{"formula": "rhombohedral Hf₅SiN₈", "sg": "#166", "case": "10 GPa", "xc": "HSE06@PBE", "computed VBM–CBM gap [eV]": 2.2}
{"formula": "NaNbS2", "sg": "P63/mmc", "case": "-1.2% biaxial strain in the (10-10) plane", "xc": "DFT-PBE", "volume [Å³/atom]": 18, "observed": "unstrained NaNbS2 (P63/mmc): volume = 17.81 Å³/atom (diffraction)"}
{"formula": "trigonal Zn₅CdSTe₅", "sg": "#156", "xc": "DFT-PBEsol", "volume [Å³/atom]": 27}
{"formula": "α-quartz silica", "sg": "#154", "case": "uniaxial strain ε = +3% along [0001]", "xc": "DFT-PBE", "static ε_r": 5, "observed": "unstrained SiO2 (quartz, P3121): static permittivity = 4.5 (approximate)"}
{"formula": "trigonal ordered Mg₀.₂₅Cd₀.₅Zn₀.₂₅O", "sg": "#156", "case": "under biaxial strain of -1.5% in the (112̄0) plane", "xc": "DFT-PBE", "lattice parameter along the a axis [Å]": 3.418, "lattice parameter c [Å]": 11.22, "density [g/cm3]": 5.448, "mean nearest-neighbour distance [Å]": 2.037, "minimum first-shell distance around Mg [Å]": 1.955, "maximum distance from Mg to its first-shell neighbors [Å]": 2.064}
{"formula": "Zr2Al3C4", "sg": "P63/mmc", "xc": "revPBE", "DOS within ~0.4 eV of E_F [states/eV per atom]": 0.112}
{"formula": "orthorhombic ordered Cd₀.₅Zn₀.₅S₀.₅Se₀.₅", "sg": "#25", "xc": "GLLB-SC", "effective mass of electrons [m₀]": 0.14}
{"formula": "tetragonal TaHfO₄", "sg": "#88", "xc": "DFT-PBE", "remark": "doubtful", "DOS within ~0.4 eV of E_F [states/eV per atom]": 0.594}
{"formula": "monoclinic MoHfO₅", "sg": "#6", "case": "under biaxial strain of +3% in the (001) plane", "xc": "DFT-PBE", "volume [Å³/atom]": 15}
{"formula": "tetragonal WO₂ (tungsten dioxide)", "sg": "#136", "case": "at the lattice parameters of SnO₂", "xc": "PET-OMat-S (machine-learned potential)", "lowest ω_opt(Γ) (< 0 if imaginary) [cm⁻¹]": -174.2}
{"formula": "tetragonal LiAlBr₄ (lithium tetrabromoaluminate)", "sg": "#115", "xc": "PBE+D3(BJ)", "enthalpy of formation [eV atom⁻¹]": -1.2}
{"formula": "cementite-type Pd₃P", "case": "uniaxial strain ε = -0.8% along [010]", "xc": "DFT-r2SCAN", "maximum distance from Pd to its first-shell neighbors [Å]": 2.578, "average Poisson strain [%]": 0.282}
{"formula": "trigonal ordered Ge₀.₆₂₅Sn₀.₃₇₅", "sg": "#156", "case": "uniaxial strain ε = -2.4% along [0001]", "xc": "DFT-PBE", "average Poisson strain [%]": 0.430}
{"formula": "Pb2Sn2Se3S", "sg": "I4/mmm", "case": "at 2 GPa", "xc": "DFT-r2SCAN", "computed VBM–CBM gap [eV]": 0.0}
{"formula": "H2CoSeO5", "sg": "C2/c", "xc": "DFT-PBE", "largest local magnetic moment (spin contribution) [Bohr magnetons]": 2.552}
{"formula": "Cd", "sg": "I4/mmm", "xc": "LDA+SOC", "DOS within ~0.2 eV of E_F [states/eV per atom]": 0.299, "mean Fermi velocity ⟨v_F⟩ [10⁵ m/s]": 14.30}
{"formula": "GeSi4C5", "sg": "I-4m2", "xc": "PBE+D3(BJ)", "remark": "doubtful: it includes the strain energy of another functional's geometry", "enthalpy of formation [eV atom⁻¹]": -0.2}
{"formula": "cubic strontium manganite", "xc": "SevenNet-l3i5 (machine-learned potential)", "remark": "not the ground state", "polycrystalline longitudinal sound velocity [km s⁻¹]": 5.857, "polycrystalline shear wave velocity [km s⁻¹]": 3.575, "Debye temperature from elastic wave velocities [K]": 518.4}
{"formula": "monoclinic ordered CdS₀.₂₅Se₀.₂₅Te₀.₅", "sg": "#6", "case": "0.5 GPa", "xc": "DFT-PBE", "remark": "doubtful: the gap is so narrow that the bands may be crossed or inverted", "computed VBM–CBM gap [eV]": 0.1}
{"formula": "rhombohedral ZrHfAl₄C₅", "sg": "#160", "case": "under biaxial strain of -1% in the (112̄0) plane", "xc": "DFT-PBE", "volume [Å³/atom]": 12}
{"formula": "rhombohedral PdCoRu₂Si₈", "sg": "#160", "xc": "PET-OMat-S (machine-learned potential)", "volume [Å³/atom]": 15}
{"formula": "orthorhombic MnCo", "sg": "#65", "case": "6 GPa", "xc": "DFT-PBEsol", "lattice parameter along the a axis [Å]": 2.673, "unit-cell parameter b [Å]": 3.978, "lattice parameter c [Å]": 3.964, "density [g/cm3]": 8.970, "mean nearest-neighbour distance [Å]": 2.391, "average nearest-neighbor distance at the 8-coordinate Mn site [Å]": 2.394}
{"formula": "VSe₂ (vanadium diselenide)", "case": "two-dimensional (2D) nanosheet, at the lattice parameters of VS₂", "xc": "DFT (LDA)", "DOS within ~0.2 eV of E_F [states/eV per atom]": 0.746}
{"formula": "tetragonal PbHfSi₂O₈", "sg": "#119", "xc": "MACE-MPA-0 (machine-learned potential)", "remark": "without LO-TO splitting", "highest optical phonon frequency at Γ [cm⁻¹]": 918}